First-principles data

When Sn2RbCl5 (I4/mcm, No. 140) is calculated with r2SCAN+rVV10, the formation energy is -1.5 eV per atom. When BaYFe4O7 (P1) is calculated with r2SCAN+U, the density is 5.17 g/cm³ and the energy above competing phases is 38 meV/atom. We ran r2SCAN on BiNi9Ta2 (I4/mmm, No. 139) and found that its volume is 13 Å³ per atom. When MnCoK2S4 (C2, No. 5) is calculated with r2SCAN, the theoretical least direct gap is 0.31 eV. When Ga4Cu3YO12 (Im-3, No. 204) is calculated with r2SCAN, the density is 6.44 g/cm³ and the cohesive energy is 4.82 eV/atom. When NiMg2N2 (I4/mmm, No. 139) is calculated with PBE, the net magnetic moment is 0.0 μB per atom. We ran r2SCAN+U with independent particles and HSE06's gap, at 589 nm on brannerite-type V2MnO6 (C2/m, No. 12) (gap: HSE06, wavelength: 589, thickness: 500) and found that its refractive index at 589 nm, if that lies below the direct gap is 2.69 and its birefringence at 589 nm, if that lies below the direct gap is 0.399. When CdRb2P2O7 (P2_1/c, No. 14) is calculated with r2SCAN+rVV10, the shear modulus is 15 GPa and the Young's modulus is 40 GPa. When BiHgK (P6_3/mmc, No. 194) is calculated with HSE06, the theoretical band gap is 0.0 eV. When LiOH·4H2O (Cm) is calculated with r2SCAN+D4, the volume is 7 Å³ per atom. When Ba2OBr2 (Ibam) is calculated with HSE06, the theoretical least direct gap is 4.68 eV. When KMoO6As (P-1, No. 2) is calculated with r2SCAN+rVV10, the shear modulus is 23 GPa and the Young's modulus is 58 GPa. When BaPb3 (R-3m) is calculated with r2SCAN+rVV10, the net magnetic moment is 0.0 μB per atom. When ZnTl2S4 (Fd-3m, No. 227) is calculated with HSE06+D3, the formation energy is -0.3 eV per atom. When TiCoBe2 (F-43m) is calculated with r2SCAN, the largest atomic moment is 1.14 μB, the magnetisation is 0.00 T, the size of the spin polarisation at Fermi level is 0.0 % and the lead of parallel spins over the best other order is -30 meV per magnetic atom. When Fr4Sb2S5 (P2/c) is calculated with r2SCAN+rVV10, the volume is 40 Å³ per atom. We ran r2SCAN on K2C3O7 (C2) and found that its theoretical least direct gap is 5.65 eV. When ScCu5S4 (Pm, No. 6) is calculated with HSE06, the theoretical least direct gap is 1.64 eV. When HgSi2S5 (P-4, No. 81) is calculated with PBE, the net magnetic moment is 0.0 μB per atom. We ran DD-r2SCANH on ScKP2O7 (P312, No. 149) and found that its excess of the least direct gap over the band gap by DD-r2SCANH is 0.09 eV. We ran r2SCAN on KLi2NbO4 (Ama2) and found that its density is 3.08 g/cm³ and its cohesive energy is 5.21 eV/atom. When PaInRb2O5 (Ima2, No. 46) is calculated with r2SCAN, the density is 6.08 g/cm³ and the cohesive energy is 5.27 eV/atom. When PbZnY (P6_3/mmc, No. 194) is calculated with r2SCAN, the density is 8.30 g/cm³, the energy above competing phases is -24 meV/atom, the cohesive energy is 3.35 eV/atom and the states at Fermi level is 0.12 per eV per atom. We ran r2SCAN+rVV10 on chalcostibite CuSbS2 (Pnma) and found that its volume is 21 Å³ per atom. Experimentally, it has a volume of 20.69 Å³/atom (diffraction).